MACE-MPA-0 (machine-learned potential) run on Mo3TiN4 in R-3m finished: atomic volume = 10.3 Å^3/atom
PET-OMat-S (machine-learned potential) run on AgNiSb2 in P-3m1 finished: atomic volume = 20.9 Å^3/atom
DFT-PBE run on fluorite-type CoSi2 finished: atomic volume = 12.8 Å^3/atom; vs expt.: volume 12.87 Å³/atom (diffraction)
r²SCAN+SOC run on BaPbHf2O6 in P4/mmm, -2.4% (001) biaxial strain finished: atomic volume = 13.8 Å^3/atom
rev-vdW-DF2 run on InB2N2Sb in P3m1, at 1.5 GPa finished: atomic volume = 12.0 Å^3/atom
Stillinger-Weber (force field) run on ordered ZnS0.6Se0.4 in R3m, uniaxial [1-100] strain of -1% finished: atomic volume = 20.9 Å^3/atom
DFT-PBEsol run on TiNi2Cu in Fm-3m finished: atomic volume = 11.8 Å^3/atom
PET-OMat-S (machine-learned potential) run on MoCr3O8 in P2/m, uniaxial [001] strain of -2.4% finished: atomic volume = 10.5 Å^3/atom